First-principles data

Na2SnGeCl6 (space group R3), uniaxial [1-100] strain of -1.5% by PBEsol -> volume 27.5 Å³/atom
CsK5Bi2 (space group P3m1) by PET-MAD-S 1.6 (machine-learned potential) -> volume 47.5 Å³/atom
Hg3Zn2Te5 (space group I-4m2) by PBEsol -> bulk modulus 45 GPa
Al2NP (space group Pmn21), +1% biaxial strain in the (001) plane by r2SCAN -> lattice constant a 3.459 Å, lattice constant b 6.232 Å, lattice constant c 5.503 Å, density 2.770 g/cm³, mean distance to the nearest neighbour 2.025 Å, shortest distance from N to its first shell of neighbours 1.923 Å
ScNbS4 (space group P2/c) by PBEsol -> lowest optical phonon at the zone centre (negative if imaginary) 47.73 cm⁻¹
Zn2SnSiSbP3 (space group P1) by PET-MAD-S 1.6 (machine-learned potential) -> volume 22.6 Å³/atom
Al4NP3 (space group P-4m2) by SG4 (remark: without LO-TO splitting) -> top optical phonon 524 cm-1
Sc6Bi2SbS3 (space group C2/m) by PBEsol -> longitudinal speed of sound in a polycrystal 4.894 km/s, transverse speed of sound in a polycrystal 2.710 km/s, elastic Debye temperature 326.4 K
Ca3SeC3 (space group Cmmm) by PBEsol -> hole mass (harmonic mean over directions) 0.862 m_e, shear modulus (Hill average) 25.53 GPa, Young's modulus (Hill average) 67.00 GPa, Poisson's ratio (Hill average) 0.312, longitudinal speed of sound in a polycrystal 5.873 km/s
PbCd3Se4 (space group Cm) by PBEsol (remark: without LO-TO splitting) -> top optical phonon 195 cm-1
Ta3B2 (space group P4/mbm) by r2SCAN -> energy of formation -0.74 eV/atom
PbSn (space group R-3m), -1% uniaxial strain along [1-100] by PBEsol -> lowest optical phonon at the zone centre (negative if imaginary) 18.69 cm⁻¹
CaZn3SeTe3 (space group R3m), under biaxial strain of -0.8% in the (0001) plane by PBEsol -> energy relative to the unstrained cell 0.987 meV/atom, mean in-plane stress, positive in tension -0.676 GPa
Sc2Ni2Si (space group Immm) by r2SCAN -> lattice constant a 3.909 Å, lattice constant b 4.971 Å, lattice constant c 7.856 Å, density 5.120 g/cm³, mean distance to the nearest neighbour 2.483 Å, shortest distance from Ni to its first shell of neighbours 2.338 Å
rock salt CsI by LDA -> volume 51.7 Å³/atom; vs measured: CsI (Pm-3m): volume 47.62 Å³/atom (diffraction)
FrAu3S2 (space group P-3m1) by PBEsol -> elastic Debye temperature 85.48 K
Hf2GeN (space group P6_3/mmc) by LAK -> density of states within about 0.2 eV of the Fermi level 0.327 states/eV per atom
Mo3RuCN3 (space group Pm) by optB88-vdW -> density of states within about 0.2 eV of the Fermi level 0.384 states/eV per atom
chalcopyrite CuGaTe2 (space group I-42d), +1.5% uniaxial strain along [001], other dimensions held by HSE06 -> theoretical smallest direct gap 1.269 eV, energy relative to the unstrained cell 1.469 meV/atom, uniaxial stress, positive in tension 1.119 GPa; vs measured: unstrained CuGaTe2 (chalcopyrite, I-42d): band gap 1.23 eV
GaAl4P4N (space group P1) by r2SCAN -> energy of formation -0.75 eV/atom
Nb3CuN (space group Pm-3m) by MACE-MPA-0 (machine-learned potential) -> lowest optical phonon at the zone centre (negative if imaginary) 117.9 cm⁻¹
W2IrNi (space group Pmm2) by MACE-MPA-0 (machine-learned potential) -> shear modulus (Hill average) 117.8 GPa, Young's modulus (Hill average) 313.7 GPa, Poisson's ratio (Hill average) 0.331, longitudinal speed of sound in a polycrystal 5.090 km/s, transverse speed of sound in a polycrystal 2.558 km/s, elastic Debye temperature 352.2 K
CaZnGa2Al (space group I-4m2) by PBEsol (remark: without LO-TO splitting) -> top optical phonon 277 cm-1
HfSiO4 (space group I4_1/amd), under biaxial strain of +1% in the (110) plane by HSE06+BSE -> binding energy of the lowest direct exciton 1.008 eV, energy of the lowest bright exciton 6.551 eV, refractive index at 589 nm with excitons 2.016